{"compound": "ZrMoWO8", "space_group": "Cm", "system": "+1.5% uniaxial strain along [010]", "method": "DFT (PBEsol)", "unit-cell parameter a [angstrom]": 9.665, "b lattice parameter [angstrom]": 6.109, "lattice constant c [angstrom]": 6.242, "crystal density [g/cm3]": 4.546, "nearest-neighbor distance averaged over all atoms [angstrom]": 1.812, "min. O–1NN distance [angstrom]": 1.760}
{"compound": "In2Ga3As2Sb3", "space_group": "#160", "system": "+0.8% equibiaxial strain in (0001)", "method": "r2SCAN meta-GGA", "unit-cell parameter a [angstrom]": 4.366, "lattice constant c [angstrom]": 53.00, "crystal density [g/cm3]": 5.432, "nearest-neighbor distance averaged over all atoms [angstrom]": 2.618, "min. In–1NN distance [angstrom]": 2.654, "longest In–neighbour distance in the first coordination sphere [angstrom]": 2.822}
{"compound": "BiSb5Se6Te3", "space_group": "#156", "method": "HSE06+D3", "unit-cell parameter a [angstrom]": 4.111, "lattice constant c [angstrom]": 29.77, "crystal density [g/cm3]": 6.383, "nearest-neighbor distance averaged over all atoms [angstrom]": 2.866}
{"compound": "SnH8", "space_group": "#119", "system": "at 1 GPa", "method": "HSE06+D3", "remark": "doubtful: two programs disagree under rev-vdW-DF2", "unit-cell parameter a [angstrom]": 5.315, "lattice constant c [angstrom]": 7.373}
{"compound": "Y6AsP4Bi", "space_group": "#12", "method": "r2SCAN meta-GGA", "unit-cell parameter a [angstrom]": 7.129, "b lattice parameter [angstrom]": 12.34, "lattice constant c [angstrom]": 7.119, "crystal density [g/cm3]": 5.302, "nearest-neighbor distance averaged over all atoms [angstrom]": 2.828, "angle β between the conventional lattice vectors a and c [degrees]": 109.8}
{"compound": "Al3NbW2Ag2", "space_group": "#25", "system": "at 3 GPa", "method": "r2SCAN meta-GGA", "unit-cell parameter a [angstrom]": 3.378, "b lattice parameter [angstrom]": 5.930, "lattice constant c [angstrom]": 6.326, "crystal density [g/cm3]": 9.923, "nearest-neighbor distance averaged over all atoms [angstrom]": 2.696, "mean bond length between the Al site and its 14 nearest neighbours [angstrom]": 2.922}
{"compound": "hexagonal Pm2O3", "method": "DFT (PBEsol)", "unit-cell parameter a [angstrom]": 3.785, "lattice constant c [angstrom]": 5.908, "crystal density [g/cm3]": 7.653, "nearest-neighbor distance averaged over all atoms [angstrom]": 2.346, "experiment": "a = 3.802, c = 5.954 Å (X-ray diffraction), density 7.53 g/cm³ (hexagonal)"}
{"compound": "Mn3Se4", "space_group": "#227", "method": "r2SCAN meta-GGA", "unit-cell parameter a [angstrom]": 10.73, "crystal density [g/cm3]": 5.171, "nearest-neighbor distance averaged over all atoms [angstrom]": 2.526}
{"compound": "Hf2Nb2WC5", "space_group": "#160", "method": "r2SCAN meta-GGA", "unit-cell parameter a [angstrom]": 3.192, "lattice constant c [angstrom]": 78.12, "crystal density [g/cm3]": 11.37, "nearest-neighbor distance averaged over all atoms [angstrom]": 2.243, "min. Nb–1NN distance [angstrom]": 2.227, "longest Nb–neighbour distance in the first coordination sphere [angstrom]": 2.271}
{"compound": "Ca3ScNSb2", "space_group": "#71", "system": "+1% axial strain in the [010] direction", "method": "HSE06 hybrid DFT", "unit-cell parameter a [angstrom]": 4.487, "b lattice parameter [angstrom]": 4.765, "lattice constant c [angstrom]": 16.00, "crystal density [g/cm3]": 4.103, "nearest-neighbor distance averaged over all atoms [angstrom]": 2.613, "min. Ca–1NN distance [angstrom]": 2.382}
{"compound": "orthorhombic GeSe", "system": "+1.5% axial strain in the [010] direction", "method": "r2SCAN+rVV10", "unit-cell parameter a [angstrom]": 11.00, "b lattice parameter [angstrom]": 3.861, "lattice constant c [angstrom]": 4.471, "crystal density [g/cm3]": 5.302, "nearest-neighbor distance averaged over all atoms [angstrom]": 2.551, "min. Se–1NN distance [angstrom]": 2.551, "experiment": "GeSe (Pnma): a = 10.79, b = 3.82, c = 4.38 Å (diffraction, on the paper's own axes); unstrained GeSe (orthorhombic, Pnma): density 5.52 g/cm³"}
{"compound": "CaSeO4", "space_group": "#88", "method": "DFT (PBEsol)", "unit-cell parameter a [angstrom]": 5.054, "lattice constant c [angstrom]": 11.59, "crystal density [g/cm3]": 4.107, "nearest-neighbor distance averaged over all atoms [angstrom]": 1.794, "experiment": "a = 5.048, c = 11.664 Å (synchrotron X-ray powder diffraction), density 3.93 g/cm³ (tetragonal)"}
{"compound": "IrRhSi2", "space_group": "#11", "system": "-1% equibiaxial strain in (010)", "method": "r2SCAN meta-GGA", "unit-cell parameter a [angstrom]": 5.503, "b lattice parameter [angstrom]": 3.207, "lattice constant c [angstrom]": 6.278, "crystal density [g/cm3]": 10.53, "nearest-neighbor distance averaged over all atoms [angstrom]": 2.405, "min. Ir–1NN distance [angstrom]": 2.412}
{"compound": "Ca2Rh3Pt", "space_group": "#166", "system": "at 7.5 GPa", "method": "r2SCAN meta-GGA", "unit-cell parameter a [angstrom]": 5.228, "lattice constant c [angstrom]": 12.97, "crystal density [g/cm3]": 9.478, "nearest-neighbor distance averaged over all atoms [angstrom]": 2.769, "min. Pt–1NN distance [angstrom]": 2.636, "longest Pt–neighbour distance in the first coordination sphere [angstrom]": 2.636}
{"compound": "YPd2Zn", "space_group": "#51", "method": "r2SCAN meta-GGA", "unit-cell parameter a [angstrom]": 5.449, "b lattice parameter [angstrom]": 4.347, "lattice constant c [angstrom]": 6.357, "crystal density [g/cm3]": 8.097, "nearest-neighbor distance averaged over all atoms [angstrom]": 2.616, "minimum distance from Pd to any other atom [angstrom]": 2.479}
{"compound": "PbCd3S3Se", "space_group": "#160", "system": "at 4 GPa", "method": "HSE06 hybrid DFT", "unit-cell parameter a [angstrom]": 4.144, "lattice constant c [angstrom]": 43.16, "crystal density [g/cm3]": 5.586, "nearest-neighbor distance averaged over all atoms [angstrom]": 2.548, "min. Cd–1NN distance [angstrom]": 2.503, "longest Cd–neighbour distance in the first coordination sphere [angstrom]": 2.589}